First-principles data

At the r²SCAN, from the Fermi surface level, orthorhombic NaCaCu2O4 (Amm2) shows a direction-averaged plasma frequency of 2.99 eV.

At the r²SCAN level, the antiperovskite Nd3InC(111) surface (remark: perhaps lowered by a distortion) shows a surface energy γ of 1.1 J/m2.

According to r²SCAN, tetragonal RbInO2 (I-42d) has a formation energy per atom of -1.7 eV atom⁻¹.

At the GGA-PBE level, cubic Cu2ZnAl (Fm-3m) shows a ρ of 6.94 g/cc, a ΔE vs. competing phases of 19 meV/atom, a cohesive energy per atom of 3.05 eV atom⁻¹ and a Fermi-level density of states of 0.19 per eV per atom.

At the isotropic Eliashberg theory in PBEsol level, orthorhombic LaIrAlSi (Cmcm) shows an isotropic Eliashberg T_c of 3.8 K.

At the r²SCAN+rVV10 level, cubic HgTe (F-43m) shows an atomic volume of 35 Å3/atom. Experimentally, it has a volume of 33.85 Å³/atom (diffraction).

According to GGA-PBEsol, cubic Li3Sn (Fm-3m) (wavelength: 555, thickness: 10) has a colour coordinate a* of 24, a b* (yellowness/blueness) of -44, a C* of 50, an α_sol (flat surface) of 35 %, a visible light transmittance of a film 10 nm thick of 86 % and a bandwidth of hyperbolic dispersion of 0.00 eV.

According to a calculation of effective masses (r²SCAN on HSE06+D3's structure, without spin-orbit coupling), monoclinic Y2Br2Cl (C2/m) has a minimum eigenvalue of the hole effective-mass tensor of 2.99 mₑ, an effective hole mass m_h* along the direction of largest mass of 37.65 mₑ, an energy separation to the next band at the valence band maximum of 0.43 eV, a minimum energy separation to the next conduction band for states near the CBM of 0.05 eV and a smallest energy separation to the next band among states near the valence band maximum of 0.18 eV.